Calculated properties

DFT (LDA) run on cubic perovskite CsPbF₃ finished: theoretical direct band gap = 2.771 eV
HSE06@PBE run on SrMgH4 in Cmc21 finished: theoretical direct band gap = 4.321 eV
hybrid DFT (HSE06) run on VOF₃ in Pnc2, #30 finished: theoretical direct band gap = 3.522 eV
GW (G0W0 from PBE) run on ordered In₀.₅Ga₀.₅Se in P6̄m2, #187 finished: theoretical direct band gap = 1.129 eV
PBE+D3(BJ) run on alpha-CsCl finished: theoretical direct band gap = 5.006 eV; vs experiment: band gap = 8.3 eV
B3LYP run on Ga4As3P in P-43m finished: theoretical direct band gap = 1.587 eV; vs experiment: Ga4As3P (alloy, F-43m): band gap = 1.72 eV (film, photoluminescence)
PBE0 run on BaCaTi₂O₆ in I4̄2m, #121, in the SrCaTi₂O₆ lattice finished: theoretical direct band gap = 4.398 eV
hybrid DFT (HSE06) run on RbPbBr₂I in P4/mmm, #123 finished: theoretical direct band gap = 2.028 eV